{"formula": "Sr3Fe3Si2NbO14", "sg": "P321", "case": "spins parallel", "xc": "HSE06", "theoretical band gap [eV]": 3.68}
{"formula": "NaGaTe2", "sg": "P-4m2, no. 115", "case": "biaxially strained by -0.5% in the (001) plane", "xc": "vdW-DF-C09", "energy relative to the unstrained cell [meV/atom]": 0.313, "mean in-plane stress, positive in tension [GPa]": -0.303}
{"formula": "Be2Hg6S5Se3", "sg": "P3m1, no. 156", "xc": "vdW-DF2", "formation energy [eV per atom]": -0.18}
{"formula": "AcMnTeO6", "sg": "P-31m, no. 162", "xc": "BEEF-vdW", "remark": "not the ground state", "magnetic moment [μB per atom]": 0.33}
{"formula": "HfPdNi2Si4", "sg": "Pm, no. 6", "case": "-2.4% [001] uniaxial strain", "xc": "LDA", "theoretical band gap [eV]": 0.00}
{"formula": "Pt2ZnGe2", "sg": "P-3m1, no. 164", "xc": "rVV10", "theoretical band gap [eV]": 0.00}
{"formula": "FeCo2Sn", "sg": "P4/mmm, no. 123", "case": "biaxially strained by -0.8% in the (001) plane", "xc": "PBEsol", "density of states within about 0.2 eV of the Fermi level [states/eV per atom]": 0.947, "mean Fermi velocity [10⁵ m/s]": 2.376, "spin polarisation near the Fermi level [%]": -58.94, "largest spin moment on one atom [μB]": 2.751, "energy relative to the unstrained cell [meV/atom]": 0.372, "mean in-plane stress, positive in tension [GPa]": -0.421}
{"formula": "Ta6W", "sg": "R-3, no. 148", "xc": "PET-OMAD-S (machine-learned potential)", "elastic constant C44 [GPa]": 28.03, "Poisson's ratio (Hill average)": 0.426, "longitudinal speed of sound in a polycrystal [km/s]": 3.604, "transverse speed of sound in a polycrystal [km/s]": 1.291, "elastic Debye temperature [K]": 168.7}
{"formula": "C36H32O4", "sg": "P-1, no. 2", "case": "under 1 GPa", "xc": "PBEsol0", "theoretical band gap [eV]": 4.91}
{"formula": "ScGaO3", "sg": "C2/c, no. 15", "xc": "SCAN+rVV10", "remark": "doubtful: it includes the strain energy of another functional's geometry", "formation energy [eV per atom]": -3.05}
{"formula": "ErPt3", "sg": "Pm-3m, no. 221", "xc": "PBEsol", "elastic constant C44 [GPa]": 101.8, "largest spin moment on one atom [μB]": 2.754, "Poisson's ratio (Hill average)": 0.314, "longitudinal speed of sound in a polycrystal [km/s]": 4.064, "transverse speed of sound in a polycrystal [km/s]": 2.116, "elastic Debye temperature [K]": 276.5}
{"formula": "SiI3", "sg": "R-3, no. 148", "lab value": "volume 40.90 Å³/atom (173 K, diffraction)", "xc": "r2SCAN+D3(BJ)", "volume [Å³ per atom]": 41.7}
{"formula": "Pt5Zn3", "sg": "Pbam, no. 55", "case": "with the lattice vectors of Pt5Al3", "xc": "r2SCAN+SOC", "density of states within about 0.4 eV of the Fermi level [states/eV per atom]": 0.508}
{"formula": "HfTi2SnS8", "sg": "P3m1, no. 156", "case": "under 3 GPa", "xc": "SCAN+rVV10", "electron effective mass [electron masses]": 0.95}
{"formula": "Mn3AsCl2Br", "sg": "Pm, no. 6", "xc": "HSE06", "largest spin moment on one atom [μB]": 4.544}
{"formula": "triclinic CuWO4", "case": "biaxially strained by +2.4% in the (001) plane", "lab value": "unstrained CuWO4 (P-1): volume 11.10 Å³/atom (diffraction)", "xc": "PET-OMat-S (machine-learned potential)", "volume [Å³ per atom]": 12.1}